Simulation summary

- ordered CuIn₀.₂₅Ga₀.₇₅O₂ (P3̄m1), [112̄0]–[0001] shear strain: +2.25%: DFT-PBEsol average nearest-neighbor distance 1.886 Å, d_min(O–first shell) 1.831 Å, d_max from O to its first coordination shell 2.019 Å
- ordered HgTe₀.₅S₀.₅ (R3̄m), with the lattice vectors of Pb₂TeS: revPBE (remark: doubtful) ⟨vF⟩ 5.057 10⁵ m/s
- TiCrCN (R3m), with the lattice vectors of TiWCN: DFT-PBEsol magnetization M 0.5 Bohr magnetons per atom
- Ga-II (I4̄3d): DFT-r2SCAN volume per atom 18 Å³/atom; vs expt.: Ga (Cmcm): volume 18.68 Å³/atom (257 K, diffraction)
- beta-MoB (Cmcm), at a pressure of 10 GPa: DFT-r2SCAN N(E) within ~0.2 eV of EF 0.401 states/eV per atom, ⟨vF⟩ 6.318 10⁵ m/s, m.p. 2950 K; vs expt.: MoB (β, Cmcm) at ambient pressure: melting point 2823 K
- ordered Ba₀.₅Sr₀.₅ZrO₃ (Pmm2): r²SCAN+rVV10 CBM effective mass 0.61 m_e
- Hf2MoVO8 (Cmm2): MACE-MPA-0 (machine-learned potential) B0 192 GPa
- RbSr₃AsSe₂ (P4/mmm): DFT-r2SCAN cell length a 6.499 Å, lattice parameter c 6.153 Å, density 3.713 g/cc, average nearest-neighbor distance 3.101 Å, d_min(As–first shell) 3.076 Å, d_max from As to its first coordination shell 3.250 Å